Computed values

Experimentally, CaFeO2 (P4/mmm) at ambient pressure has a volume of 12.69 Å³/atom (diffraction). We ran r2SCAN meta-GGA on CaFeO<sub>2</sub> in P4/mmm (pressure: 4 GPa) and found that its volume is 11.5 Å³ per atom. When CeZnIn in P63/mmc is calculated with SevenNet-l3i5 (machine-learned potential), the volume is 23.6 Å³ per atom. We ran PET-OMAD-S (machine-learned potential) on Hg<sub>3</sub>HfSe<sub>2</sub>Br<sub>6</sub> in P2<sub>1</sub>/c and found that its volume is 29.5 Å³ per atom. We ran PET-MAD-S 1.6 (machine-learned potential) on CsCuGeF<sub>6</sub> in P312 and found that its volume is 18.5 Å³ per atom. We ran MACE-MPA-0 (machine-learned potential) on Ca3ZnTaNbO9 in P3m1 and found that its volume is 13.2 Å³ per atom. When Cd<sub>3</sub>SbBr<sub>3</sub> in Pm-3m is calculated with r2SCAN meta-GGA, the volume is 28.5 Å³ per atom. When LiRhSe<sub>2</sub> in R-3m is calculated with DFT (PBEsol), the volume is 18.0 Å³ per atom. When Ti<sub>3</sub>Co<sub>3</sub>Ge<sub>2</sub>Si in P-62m (-1% [11-20] uniaxial strain) is calculated with DFT (PBEsol), the volume is 13.0 Å³ per atom. We ran PET-OMat-S (machine-learned potential) on ZrMnGe in P-62m and found that its volume is 16.4 Å³ per atom. When InTe2 in P-3m1 (-1% biaxial strain in the (10-10) plane) is calculated with DFT (PBEsol), the volume is 29.1 Å³ per atom. When Sn<sub>3</sub>SiC<sub>6</sub> in R3m is calculated with BEEF-vdW, the volume is 13.7 Å³ per atom. When YMnFeGe<sub>2</sub> in I-4m2 ((001)-plane biaxial strain: +1.5%) is calculated with r2SCAN meta-GGA (remark: doubtful), the volume is 17.6 Å³ per atom. Experiment gives CO2 (Pa-3) a volume of 14.82 Å³/atom (150 K, diffraction). When CO<sub>2</sub> in R-3m is calculated with r²SCAN+D3(BJ) (remark: doubtful: two programs disagree under rVV10), the volume is 13.6 Å³ per atom. We ran HISS on TiVO4 in Pmn21 and found that its volume is 10.9 Å³ per atom. We ran EAM (force field) on Ti<sub>4</sub>PdCu in P4/mmm (remark: doubtful: it relaxed to a cell whose proportions differ from the given one's by over 8%) and found that its volume is 16.4 Å³ per atom. Experimentally, C20H20AsF6O4S12 (P-1) at ambient pressure has a volume of 12.47 Å³/atom (293 K, diffraction). When C<sub>20</sub>H<sub>20</sub>AsF<sub>6</sub>O<sub>4</sub>S<sub>12</sub> in P-1 (pressure: 4 GPa) is calculated with r²SCAN+D3(BJ), the volume is 10.0 Å³ per atom.